Measurements on InS (Pnnm) find a volume of 23.29 Å³/atom (diffraction). PET-OMat-S (machine-learned potential) predicts that InS in Fm-3m, No. 225 has an atomic volume of 23.0 Å3/atom.